| Compound | Symmetry | measured | Theory | Result |
|---|---|---|---|---|
| Li2UCl6 | P-31m, trigonal | - | r²SCAN+U | effective density of valence states at 300 K 3.4e+20 per cm³; distance to the next valence band of its spin 0.01 eV; distance to the valence top of the other spin 1.20 eV |
| CaLa2GeN | P4/mmm, tetragonal | - | r²SCAN | interband ε2 (0.5 eV) 16; interband ε2 (0.75 eV) 12; interband ε2 (1 eV) 9.3; interband ε2 (1.25 eV) 6.9; interband ε2 (1.5 eV) 7.1; interband ε2 (2 eV) 11 |
| Ba6MgZn5 | Cmmm | - | r²SCAN | resistivity times mean free path along worst axis 20.3 ×10⁻¹⁶ Ω m² |
| cobalt(II) orthosilicate | Imma, orthorhombic | - | r²SCAN+U | electron effective mass 14.00 m_e |
| Cs5InCl6 | C2/m, monoclinic | - | r²SCAN+rVV10 | electron effective mass 1.90 m_e |
| FrAlCr2O8 | P-3m1, trigonal | - | r²SCAN+U | mean Bader basin volume (Fr) 38.5 Å³; mean Bader basin volume (Al) 3.2 Å³; mean Bader basin volume (Cr) 7.3 Å³; mean Bader basin volume (O) 16.7 Å³ |
| Cs2ZrAs2 | Ibam, orthorhombic | - | r²SCAN+rVV10 | distance to the next valence band 0.61 eV |
| Hf5Fe4Ag | P4/mmm, tetragonal | - | r²SCAN | states at the Fermi level 0.44 per eV per atom |
| Lu2CCl2 | R-3m | - | r²SCAN+rVV10 | shear modulus 29.3 GPa; Young's modulus 72.5 GPa; Poisson ratio 0.24; density 7.18 g/cm³; hydrostatic bulk modulus 36.0 GPa; universal anisotropy index 5.5 |
| SrSc2Ni9 | R-3m, rhombohedral | - | r²SCAN | nearest neighbours (Ni–Ni) 2.39 Å; nearest neighbours (Sc–Ni) 2.79 Å; nearest neighbours (Sr–Ni) 2.83 Å |
| Sc5Pd2Bi | I4/mcm, tetragonal | - | r²SCAN | mean Bader basin volume (Sc) 13.7 Å³; mean Bader basin volume (Pd) 30.4 Å³; mean Bader basin volume (Bi) 41.0 Å³ |
| Sr5W3O14 | Cc, monoclinic | - | r²SCAN shifted to the HSE06 gap | onset of direct absorption at 1 per μm 4.44 eV; calculated onset above band gap 0.60 eV; onset of direct absorption at 10 per μm 4.82 eV; direct absorption at 589 nm 0.00 per μm; efficiency of an ideal solar cell 0.5 μm thick by direct absorption 0.0 % |
| Ge2SbS3 | P21/m, monoclinic | - | r²SCAN+rVV10 | field gradient Vzz (Sb) -39.4 ×10²¹ V/m²; field gradient's asymmetry (Sb) 0.27; quadrupole coupling size (Sb) 517 MHz; highest NQR line (Sb) 153 MHz |
| CsCaPuBr6 | P-31c, trigonal | - | r²SCAN+rVV10 | sizes of spin moments (with spin-orbit coupling, Pu) 4.64 μB; net spin moment (with spin-orbit coupling) 4.86 μB per formula unit |
| β-silver(I) telluride | - | bulk modulus 66.48 GPa (monoclinic beta-Ag2Te, powder, 300 K, high-pressure XRD) | r²SCAN | bulk modulus 58 GPa |
| PaPuS4 | P4/mmm | - | r²SCAN | magnetisation 0.42 T; spin polarisation at Fermi level 100 % |